At the LAK level, AlGaIn₂O₆ (space group Cm, #8) (remark: doubtful: it includes the strain energy of another functional's geometry) shows a formation energy of -2.24 eV per atom.
According to DFT-PBE, Na2Al2SiSb (space group P4mm) (on the lattice of Na2Al2SiGe) (remark: doubtful) has a density of states within about 0.2 eV of the Fermi level of 0.310 states/eV per atom.
According to DFT-PBE, Cu₂SnTe₃ (space group Cc, #9) has a volume of 29.6 Å³ per atom.
According to SCAN, CuNiPdSn (space group F4̄3m, #216) (at 7.5 GPa) has a volume of 13.6 Å³ per atom.
According to hybrid DFT (HSE06), a sheet of FeCl2 has a largest spin moment on one atom of 3.636 μB.
At the DFT-PBE level, CoFePd₂ (space group Pmm2, #25) shows a density of 9.987 g/cm³, a mean distance to the nearest neighbour of 2.627 Å, a lattice constant a of 2.699 Å, a lattice constant b of 4.350 Å, a lattice constant c of 4.640 Å and a mean distance from the Pd site to its 12 nearest neighbours of 2.687 Å.
According to PET-OMat-S (machine-learned potential), SnGeSe4 (space group P21/c) has a lowest optical phonon at the zone centre (negative if imaginary) of -44.83 cm⁻¹.
According to DFT-PBE, Ti (space group Fm-3m) has a volume of 17.4 Å³ per atom. Experimentally, Ti (P63/mmc) has a volume of 17.64 Å³/atom (diffraction).